Computed values

## orthorhombic In2Al2N3As (Cmm2, orthorhombic), at 4.5 gigapascals
DFT-LDA results
mean atomic volume: 15 A^3/atom

## MgCuZn2 (I-4m2)
SOGGA11 results
mean density of states in a window of roughly ±0.2 eV centred on EF: 0.268 states/eV per atom
average Fermi velocity: 10.55 10⁵ m/s

## NbAg4 (I4/m)
DFT (PBEsol) results
mean density of states in a window of roughly ±0.2 eV centred on EF: 0.977 states/eV per atom
modulus of rigidity (Hill average): 37.62 GPa
Young's modulus E in the Hill approximation: 103.7 GPa
C11: 179.6 GPa
C12: 118.6 GPa
C13: 127.8 GPa

## In3GaPSb3 (Pm), +4.5% shear strain between [001] and [010]
SevenNet-l3i5 (machine-learned potential) results
remark: without LO-TO splitting
highest-frequency Γ mode without LO–TO splitting: 295 cm^-1

## monoclinic PdAuZn (Cm, monoclinic)
hybrid DFT (HSE06) results
remark: without LO-TO splitting
highest-frequency Γ mode without LO–TO splitting: 188 cm^-1

## rhombohedral MgHfO3 (R-3, rhombohedral)
DFT (r2SCAN) results
remark: doubtful: two programs disagree under PBEsol
unit cell dimension c: 14.12 Å

## rhombohedral NaAsSe2 (R3m, rhombohedral)
DFT (PBEsol) results
E_f: -0.5 eV/atom

## Ti2RuSi2 (Immm), +1.6% biaxial strain in the (001) plane, other dimensions held
PET-OMat-S (machine-learned potential) results
E_strain: 10.73 meV/atom
average in-plane stress (tensile positive): 6.854 GPa

## tetragonal YZrIr2Al (I-4m2, tetragonal), -2.4% [001] uniaxial strain
r²SCAN+SOC results
mean atomic volume: 20 A^3/atom

## tetragonal Si3CGe2 (I-4m2, tetragonal), -2.4% [110] uniaxial strain
DFT (r2SCAN) results
lowest zone-center optical phonon frequency (negative if imaginary): 98.33 cm^-1

## monoclinic La5ScO9 (Cm, monoclinic)
hybrid DFT (HSE06) results
maximum zone-centre phonon frequency ω_max of the modelled cell: 618.3 cm^-1

## trigonal Sr3FeNb2O9 (P-3m1, trigonal)
DFT (PBEsol) results
C13: 112.4 GPa
C33: 270.0 GPa
C44: 76.87 GPa
largest local magnetic moment (spin contribution): 3.574 Bohr magnetons
isotropic Poisson ratio (VRH): 0.296
vL (polycrystal): 6.875 km s⁻¹

## monoclinic CaCoS2O8 (C2/m, monoclinic)
MACE-MPA-0 (machine-learned potential) results
remark: without LO-TO splitting
highest-frequency Γ mode without LO–TO splitting: 1139 cm^-1

## monoclinic Ba3Sr3S2Se4 (Cm, monoclinic)
DFT (r2SCAN) results
hole conductivity effective mass (directional harmonic mean): 0.582 mₑ
mixing energy relative to Ba3SSe2 and Sr3SSe2 in the P-3m1 structure: 21.83 meV/atom

## tetragonal InAl4Sb5 (I-4m2, tetragonal), (001) in-plane biaxial strain of -2.4%
PET-OMAD-S (machine-learned potential) results
mean atomic volume: 29 A^3/atom

## cubic MgTiCuZn (F-43m, cubic), (110) in-plane biaxial strain of +1%
DFT (PBEsol) results
mean atomic volume: 15 A^3/atom

## rhombohedral Hg2SeTe (R3m, rhombohedral), (11-20) in-plane biaxial strain of +4.5%
Stillinger-Weber (force field) results
lowest zone-center optical phonon frequency (negative if imaginary): 27.08 cm^-1

## Sc3BSn (Pm-3m)
PET-OMAD-S (machine-learned potential) results
mean atomic volume: 19 A^3/atom
measured: volume 19.10 Å³/atom (diffraction)

## rhombohedral La3AsO6 (R-3, rhombohedral)
DFT (PBEsol) results
elastic Debye temperature θD: 335.8 K

## trigonal LiNbO3, under biaxial strain of +2% in the (0001) plane, other dimensions fixed
DFT (PBEsol) results
E_strain: 6.339 meV/atom
average in-plane stress (tensile positive): 4.565 GPa

## AlBP2 (Pmn21)
M11 results
calculated lowest direct band-gap energy E_dir: 5.582 eV

## hexagonal AuGa (P-6m2, hexagonal)
hybrid DFT (HSE06) results
mean density of states in a window of roughly ±0.2 eV centred on EF: 0.233 states/eV per atom
average Fermi velocity: 13.79 10⁵ m/s

## W3Rh5 (Amm2), at 6 GPa
DFT (r2SCAN) results
mean density of states in a window of roughly ±0.2 eV centred on EF: 0.748 states/eV per atom

## rock-salt NbC, +5.4% [110]/[001] shear strain
BLYP results
mean density of states in a window of roughly ±0.2 eV centred on EF: 0.400 states/eV per atom
average Fermi velocity: 7.390 10⁵ m/s
E_strain: 17.21 meV/atom
τ: 8.814 GPa

## cubic Ag3VTe4 (P-43m, cubic)
PBEsol+DMFT results
maximum PM-phase persistent d-shell moment: 0.158 Bohr magnetons
highest instantaneous on-site magnetic moment of the d electrons: 1.858 Bohr magnetons

## hexagonal CaCuP (P63/mmc, hexagonal)
MACE-MPA-0 (machine-learned potential) results
remark: without LO-TO splitting
highest-frequency Γ mode without LO–TO splitting: 290 cm^-1

## Al3PBiSb (P3m1)
DFT (r2SCAN) results
mean atomic volume: 27 A^3/atom

## MgY2Ag (P4mm)
DFT (PBEsol) results
mean density of states in a window of roughly ±0.2 eV centred on EF: 1.254 states/eV per atom
average Fermi velocity: 2.457 10⁵ m/s
modulus of rigidity (Hill average): 19.71 GPa
Young's modulus E in the Hill approximation: 52.51 GPa
C11: 72.91 GPa
C12: 40.48 GPa

## rhombohedral Bi2ScAlO6 (R-3, rhombohedral)
PET-OMat-S (machine-learned potential) results
lowest zone-center optical phonon frequency (negative if imaginary): 108.1 cm^-1
average κL at 300 K: 3.992 W/m·K
basal-plane (⊥ c) lattice thermal conductivity at T = 300 K: 3.853 W/m·K
c-axis κ_lat at 300 K: 4.270 W/m·K
orientation-averaged phonon thermal conductivity at 300 K for isotopically pure material: 3.992 W/m·K

## PdIn2F6 (Fm-3m)
DD-RSH-CAM results
calculated Eg: 3.0 eV

## tetragonal NbNi4 (I4/m, tetragonal), at the lattice parameters of NbPt4
PET-OMat-S (machine-learned potential) results
remark: without LO-TO splitting
highest-frequency Γ mode without LO–TO splitting: 107 cm^-1

## tetragonal AgHg2GaTe4 (I-42m, tetragonal), (001) in-plane biaxial strain of -1.2%
DFT (r2SCAN) results
a: 6.386 Å
unit cell dimension c: 12.86 Å
ρ: 6.897 g/cm³
average nearest-neighbour interatomic distance: 2.708 Å
minimum first-shell distance around Te: 2.642 Å
distance from Te to its farthest first-shell neighbor: 2.834 Å